According to sX-LDA, ZnCdMg2O4 in #115 (ε_biax = +3% in the (001) plane) has a theoretical electronic band gap of 2.77 eV.

According to PBEsol, ZnMgSi2As4 in #7 has a theoretical electronic band gap of 1.06 eV.

According to PBEsol, CuMgP in #189 has a theoretical electronic band gap of 0.00 eV.

According to r²SCAN, ZnCu2SiS4 in #31 has a theoretical electronic band gap of 1.79 eV. Experiment gives ZnCu2SiS4 (Pmn21) a band gap of 3.04 eV (orthorhombic, wurtzite-derived).

According to B3LYP, CaMgSe2 in P4/mmm (-1.5% biaxial strain in the (100) plane) has a theoretical electronic band gap of 2.48 eV.

According to r2SCAN0, YLaO2Te in #107 has a theoretical electronic band gap of 3.22 eV.

According to SCAN+rVV10, ZnHgSe2 in #160 (remark: doubtful: the gap is so narrow that the bands may be crossed or inverted) has a theoretical electronic band gap of 0.07 eV.

According to r²SCAN, Li2Rb2SSe in #99 (in the K2Li2SSe lattice) has a theoretical electronic band gap of 3.60 eV.

At the PBEsol level, YCuCl4 in #82 (remark: doubtful: it relaxed to a cell whose proportions differ from the given one's by over 8%) shows a theoretical electronic band gap of 2.89 eV.

At the HSE12s+SOC level, Sc4NO3 in #221 shows a theoretical electronic band gap of 0.00 eV.

At the DD-r2SCANH level, BiSbSe3 in Pmn21 shows a theoretical electronic band gap of 1.20 eV.

At the GW (G0W0@r2SCAN) level, SiTe in Cmc21 (-3% biaxial strain in the (010) plane) shows a theoretical electronic band gap of 1.03 eV. As measured, unstrained SiTe (amorphous) has an optical gap of 1.24 eV (mobility edge to mobility edge transition, pump-probe reflectivity).

At the PBEsol level, PtScC2 in #129 shows a theoretical electronic band gap of 0.00 eV.

According to PBEsol, Y3Au2Ge in P4/mmm has a theoretical electronic band gap of 0.00 eV.

According to PBEsol, Al4Ir5RuMo2 in #139 has a theoretical electronic band gap of 0.00 eV.

At the PBEsol level, Sn3RhIr2Mn3Ti3 in #44 (remark: doubtful: the gap is so narrow that the bands may be crossed or inverted) shows a theoretical electronic band gap of 0.03 eV.

According to SOGGA11-X, TaFeO4 in #22 has a theoretical electronic band gap of 5.81 eV.

At the HISS+SOC level, ZrHf2Ca3O9 in #65 shows a theoretical electronic band gap of 6.00 eV.

According to PBEsol+D3, Au3CuAg4Sb4 in #121 has a theoretical electronic band gap of 0.00 eV.

At the AM05 level, wurtzite MgS shows a theoretical electronic band gap of 3.32 eV.

According to HSE06, ZnHg3SeS2Te in #8 has a theoretical electronic band gap of 0.52 eV.

At the DD-PBE0 level, Zn2BeSSe2 in #44 shows a theoretical electronic band gap of 3.25 eV.

At the B3PW91 level, B20 RuGe in P213 (+0.75% biaxial strain in the (111) plane) (remark: doubtful) shows a theoretical electronic band gap of 0.99 eV. Experimentally, unstrained RuGe (B20 cubic, P213) has a band gap of 0.15 eV (ceramic, electrical resistivity).

At the OFR2 level, ZrHfS3Te in #156 (ε_biax = +1.5% in the (0001) plane) shows a theoretical electronic band gap of 0.00 eV.